tantalum nitride (Ta2N) [P-31m]; r²SCAN; E_form -1.0 eV/atom; vs measured: formation enthalpy -270.7 kJ/mol (298.15 K, combustion bomb calorimetry)
ScTiN2 [I41/amd], (100) surface, slab: large; RPBE; RPBE adsorption energy of H 0.46 eV; energy of adsorption of OH (GGA-RPBE) -0.705 eV; RPBE adsorption energy of H relative to that of OH 1.17 eV
dysprosium zirconium antimonide (DyZrSb) [I4/mmm]; r²SCAN; ρ_calc 8.24 g cm⁻³; energy above the convex hull of competing phases -11 meV/atom; total DOS at the Fermi energy 0.91 per eV per atom
Ti6TlSn [Pm-3]; r²SCAN; volume per atom 18 Å3/atom